Calculated properties

Task: estimate the WC result for In2Ni3Te2 (C2/m) (on the lattice of Ni3Bi2Te2).
Answer: density of states within about 0.2 eV of the Fermi level 0.586 states/eV per atom

Q: What does r²SCAN give for CrInFBrCl (Pmm2) (spins ferromagnetic)?
A: The volume is 22 Å³ per atom.

Q: What does GGA-PBEsol give for In2S3 (Cc) (-3% uniaxial strain along [010])?
A: The volume is 25 Å³ per atom.
Experimentally, unstrained In2S3 (R-3c) has a volume of 21.83 Å³/atom (diffraction).

Q: What does r2SCAN+D3(BJ) give for C9H5N (P-1) (-1.5% biaxial strain in the (001) plane)?
A: The lattice constant a is 3.701 Å, the lattice constant b is 8.663 Å, the lattice constant c is 10.24 Å, the density is 1.323 g/cm³, the mean distance to the nearest neighbour is 1.147 Å and the shortest distance from H to its first shell of neighbours is 1.080 Å.

Task: estimate the MACE-MPA-0 (machine-learned potential) result for NiCoFeMn (I-4m2).
Answer: bulk modulus 128 GPa

Task: estimate the GGA-PBEsol result for Au2Ti (I4/mmm) (+1.5% biaxial strain in the (110) plane, other dimensions held).
Answer: mean distance to the nearest neighbour 2.805 Å, shortest distance from Ti to its first shell of neighbours 2.805 Å and longest distance from Ti to its first shell of neighbours 2.896 Å

Task: estimate the DFT-LDA result for Ni2PtRu3 (Pmma).
Answer: density of states within about 0.4 eV of the Fermi level 1.448 states/eV per atom

Q: What does r²SCAN give for GaCuSeTe (R3m)?
A: The density of states within about 0.2 eV of the Fermi level is 0.257 states/eV per atom.